First-principles data

Formula  Symmetry  System  Method  Remark  Result  observed
hexagonal Ca1 Ga1 Ge1  P6_3/mmc  substitutional As on the Ge site, 1 of 12 replaced  PBE  -  D(E) averaged from about 0.4 eV below to about 0.4 eV above E_F 0.241 states/eV per atom  -
monoclinic Ba3 O12 Sr1 Zr4  Pm  -  rigid-ion Morse (force field)  doubtful  S-wave velocity of the polycrystalline material 4.151 km/s; θ_D from elastic constants 561.0 K  -
SnSi5  P31m  neutral Si vacancy (site 5 of 5), 36-atom cell  PW91  -  theoretical occupied-unoccupied gap 0.000 eV  -
monoclinic Fe1 P1 Te3  C2/m  free-standing 2D crystal, 1 layer thick  rev-vdW-DF2  -  formation energy per atom 0.08 eV/atom  -
TiCo6Ge6  P6/mmm  (10-11) surface, 11.4 Å film  PBE  -  D(E) averaged from about 0.2 eV below to about 0.2 eV above E_F 0.740 states/eV per atom  -
B2 AlCo  Pm-3m  -  r²SCAN  -  B_0 199 GPa  bulk modulus = 162 GPa (CsCl type)
hexagonal Co1 Cu1  P-6m2  (11-20) face, 8.6 Å thick layer  PBEsol  -  magnetic moment 0.83 μB per atom  -
trigonal ordered Mg0.75Cd0.25O  P3m1  -  PBEsol  doubtful: the cell and its end members may not have kept one structure  mixing energy relative to CdO and MgO in the P63mc structure 30.57 meV/atom  -
trigonal Ga1 In1 N1 Sb1  P3m1  (11-20) face, 3.9 Å thick layer  r²SCAN  -  theoretical minimum vertical band gap 1.738 eV  -
Ni2Si  Fm-3m  (110) surface, 9.4 Å film  r²SCAN  -  E_vac − E_F 4.95 eV  Ni2Si (Pnma): work function = 4.94 eV
Hf3ZrO8  Pmm2  Cl substituting for O (site 6 of 6), 1 in 16  PBE  -  substitution energy E_sub 5.11 eV  -
orthorhombic B1 N1  Fmm2  free-standing 2D crystal, 2L  rev-vdW-DF2  -  theoretical minimum vertical band gap 4.340 eV  B1 N1 (hexagonal (h-B1 N1), P63/mmc): smallest direct gap = 6.4 eV (film, 300 K, photocurrent spectroscopy)
ZnGaAlO4  Imma  -  PBEsol  -  formation energy per atom -2.31 eV/atom  -
rhombohedral ordered In0.8Ga0.2Sb  R3m  -  PBEsol  doubtful  D(E) averaged from about 0.4 eV below to about 0.4 eV above E_F 0.052 states/eV per atom  -
rhombohedral C2 Ta1 Ti1  R-3m  -  LDA  -  D(E) averaged from about 0.2 eV below to about 0.2 eV above E_F 0.295 states/eV per atom; average band velocity magnitude at E_F 6.822 10⁵ m/s  -
Al1 P1  -  (110) surface slab, t ≈ 10 Å, outermost P atoms replaced with Sb  PBEsol  -  E_vac − E_F 4.38 eV  -
Sc2InGaO6  P-3m1  (10-10) surface, 8.7 Å film  PBE  -  theoretical bandgap 2.05 eV  -
cubic Mg4 O8 Si1 Sn1  F-43m  neutral vacant Mg site, 28 atoms per supercell  B3LYP  -  theoretical largest eigenvalue gap in the neighborhood of the Fermi level 2.894 eV; theoretical occupied-unoccupied gap 1.027 eV; net μ_spin per cell 2 μB; maximum site-projected spin moment 0.503 μB  -
orthorhombic C1 Si7  Amm2  neutral vacant Si site (site 2 of 5), 32 atoms per supercell  PBEsol  -  D(E) averaged from about 0.4 eV below to about 0.4 eV above E_F 0.196 states/eV per atom  -
orthorhombic Ag1 Cu3 Ni2  Amm2  -  r2SCAN+rVV10  doubtful: it includes the strain energy of another functional's geometry  formation energy per atom 0.13 eV/atom  -
tetragonal ordered In0.5Al0.5N  I-42d  (110) face, 8.2 Å thick layer  LDA  -  surface energy per unit area 2.12 J/m^2  -
CuAu7  Fm-3m  Ni substituting for Au (next to 12 Au), 14.3% Ni  PBE  -  length of lattice vector a 8.060 Å; average distance from the dopant site to its 12 nearest neighbors 2.850 Å; relative variation of the volume per atom -5.525 %  -
quartz (SiO2)  P3_121  -  r²SCAN  -  average volume per atom 12.6 Å³ per atom  volume = 12.62 Å³/atom (diffraction)
tetragonal Ga1 Na1 Se2  I4/mcm  (101) face, 9.9 Å thick layer  MS2  -  CBM depth below vacuum 3.26 eV  -
In2CS  R3m  -  PBEsol  -  length of lattice vector a 3.790 Å; lattice constant c 19.80 Å  -
SnSiC2  P3m1  -  PBE0@PBE  -  theoretical largest eigenvalue gap in the neighborhood of the Fermi level 2.634 eV; theoretical occupied-unoccupied gap 2.634 eV  -
Ru3Os  Imm2  -  PBE  -  D(E) averaged from about 0.4 eV below to about 0.4 eV above E_F 0.795 states/eV per atom; Drude plasma energy ħω_p averaged over directions 8.077 eV; direction-averaged resistivity scaling figure of merit (ρ_0λ) 5.238 10⁻¹⁶ Ω m²; enthalpy of mixing ΔH_mix with respect to pure P63/mmc osmium and P63/mmc ruthenium -5.888 meV/atom  -
monoclinic Al5 Ga1  C2/m  (100) face, 6.0 Å thick layer  PBEsol  -  E_vac − E_F 4.46 eV  -
tetragonal ordered W0.5Mo0.5Si2  P4/mmm  -  LDA  -  formation energy per atom -0.50 eV/atom  -
ZnO  F-43m  -  PBE  -  length of lattice vector a 4.629 Å; volumetric mass density 5.450 g/cm^3; mean nearest-neighbor separation 2.004 Å; closest atom–atom distance 2.004 Å  a = 4.47 Å (zinc-blende); ZnO (P63mc): density = 5.66 g/cm³ (300 K)
hcp Zn  P6_3/mmc  (10-10) face, 11.3 Å thick layer  PBEsol  -  surface energy per unit area 0.84 J/m^2  Zn (P63/mmc): mean surface energy = 0.83 J/m² (solid-vapor, at the melting point)
rhombohedral P1 S3 Sn1  R-3  free-standing 2D crystal, 2L  LDA  -  conduction-band effective mass 0.76 m0  -